Computed values

DFT-PBEsol predicts that orthorhombic In2Ga2PAs2Sb in Pmm2 has a cell volume per atom of 26.1 Å^3/atom.

PET-OMat-S (machine-learned potential) gives wolframite-type ScTaO4 in P2/c a cell volume per atom of 12.0 Å^3/atom.

DFT-PBE gives tetragonal HfZrNbN3 in I4mm a cell volume per atom of 11.6 Å^3/atom.

PET-OMat-S (machine-learned potential) predicts that orthorhombic MgGeP2 in Pna2_1 has a cell volume per atom of 22.6 Å^3/atom.

DFT-r2SCAN predicts that hexagonal W6MoN7 in P-6m2 has a cell volume per atom of 10.2 Å^3/atom.

DFT (LDA) predicts that monoclinic Cd8S5Se3 in Pm (ε_[001] = +0.5%, uniaxial) has a cell volume per atom of 25.3 Å^3/atom.

DFT-PBE gives trigonal Hf2NbMoN4 in P3m1 a cell volume per atom of 11.3 Å^3/atom.

SevenNet-l3i5+D3(BJ) (machine-learned potential) gives LiNbO3 in C2/m a cell volume per atom of 12.0 Å^3/atom. Experiment gives LiNbO3 (R3c) a volume of 10.62 Å³/atom (293 K, diffraction).

DFT-PBE predicts that anatase TiO2 (-3% biaxial strain parallel to (100)) has a cell volume per atom of 11.3 Å^3/atom. In the lab, unstrained TiO2 (I41/amd) shows a volume of 11.35 Å³/atom (298 K, diffraction).

DFT-PBEsol gives orthorhombic NbMo in Cmmm (-1.5% biaxial strain parallel to (100)) a cell volume per atom of 16.0 Å^3/atom.

SevenNet-l3i5 (machine-learned potential) gives Bi2MnFeO6 in R3 (-1.5% biaxial strain in the (0001) plane) a cell volume per atom of 12.7 Å^3/atom.

DFT-PBEsol gives orthorhombic PtNiSi2 in Pmn2_1 (ε_[010] = -0.5%, uniaxial) a cell volume per atom of 13.4 Å^3/atom.

DFT-r2SCAN predicts that BaSnN3 in Pm-3m (at 3 GPa) has a cell volume per atom of 15.1 Å^3/atom.

DFT-r2SCAN gives orthorhombic Hf2CAl in Imm2 a cell volume per atom of 15.5 Å^3/atom.

DFT-PBEsol gives tetragonal HfTiZr2O8 in P-42m (ε_[001] = -2%, uniaxial) a cell volume per atom of 10.6 Å^3/atom.

DFT-r2SCAN predicts that half-Heusler MgNiBi in F-43m has a cell volume per atom of 19.9 Å^3/atom.

PBEsol+D3 predicts that hexagonal GaS in P6_3/mmc (wurtzite-type initial configuration) has a cell volume per atom of 20.8 Å^3/atom.

DFT-PBEsol gives orthorhombic W3Re in Immm (ε_[010] = +1.6%, uniaxial) a cell volume per atom of 15.5 Å^3/atom.

PET-MAD-S 1.6 (machine-learned potential) gives tetragonal TiS2 in P4_2/nmc a cell volume per atom of 18.8 Å^3/atom. When TiS2 (C2/m) is measured, the volume is 39.12 Å³/atom (diffraction).

rVV10 gives tetragonal Mn2Sb in P4/nmm a cell volume per atom of 16.8 Å^3/atom. In the lab, it shows a volume of 18.17 Å³/atom (diffraction).

DFT-PBEsol gives orthorhombic Zr5TiN6 in Pmmm (-3% biaxial strain parallel to (001)) a cell volume per atom of 11.0 Å^3/atom.

DFT (LDA) gives rhombohedral Zn2SSe in R3m a cell volume per atom of 20.1 Å^3/atom.

Tersoff (force field) predicts that alpha-quartz SiO2 in P3_121 has a cell volume per atom of 13.7 Å^3/atom. Experimentally, it has a volume of 12.54 Å³/atom (diffraction).

MACE-MPA-0 (machine-learned potential) gives cubic Sr2ZrSnO6 in Fm-3m a cell volume per atom of 14.3 Å^3/atom.

MEAM (force field) gives beta-SiC (ε_[110] = +3%, uniaxial) a cell volume per atom of 10.5 Å^3/atom. As measured, unstrained SiC (F-43m) has a volume of 10.35 Å³/atom (diffraction).

MACE-MPA-0 (machine-learned potential) predicts that orthorhombic Sr2Zr2TeSe5 in Amm2 has a cell volume per atom of 30.5 Å^3/atom.

DFT (LDA) gives rhombohedral Al2Bi2Te3 in R-3m a cell volume per atom of 28.2 Å^3/atom.

DFT-PBE gives monoclinic CdMnTe2 in C2/m a cell volume per atom of 26.4 Å^3/atom.

DFT-PBEsol predicts that Cu2TlTe2 in I4/mmm has a cell volume per atom of 23.4 Å^3/atom.

DFT-PBE predicts that NiPtF6 in R-3 has a cell volume per atom of 12.7 Å^3/atom. In experiments on it, the volume is 12.00 Å³/atom (diffraction).

PET-MAD-S 1.6 (machine-learned potential) gives hexagonal Na2MgCd in P6_3/mmc a cell volume per atom of 27.7 Å^3/atom.

DFT-r2SCAN gives hexagonal ZnTe in P6_222 a cell volume per atom of 25.9 Å^3/atom. Measurements on ZnTe (F-43m) find a volume of 28.08 Å³/atom (diffraction).